Computed values

Crystal  Symmetry  System  Functional  Remark  Volume [Å³ per atom]  experiment
F1 H7 Lu8 O8  R3m, no. 160  -  r2SCAN+SOC  -  11.8  -
Ba1 O8 Sc4 Sr1  P-31m, no. 162  -  SevenNet-l3i5 (machine-learned potential)  -  17.1  -
InTlF6  R-3  -  PET-MAD-S 1.6 (machine-learned potential)  doubtful: it relaxed to a cell whose proportions differ from the given one's by over 8%  15.0  -
SnPbGe4Si10  Amm2  -0.75% biaxial strain in the (010) plane  PET-OMAD-S (machine-learned potential)  -  22.2  -
InGaAl3Sb5  R3m  +1.5% biaxial strain in the (0001) plane  PET-OMat-S (machine-learned potential)  -  32.1  -
Ti4GaC3  P63/mmc  +1% biaxial strain in the (0001) plane  DFT-PBEsol  -  11.8  -
Fe1 O8 Sn2 Ta1  Immm, no. 71  -  DFT-PBEsol  not the ground state  11.7  -
C₂₄H₁₈N₆  P-1, no. 2  -  rVV10  -  9.7  volume = 10.20 Å³/atom (298 K, diffraction)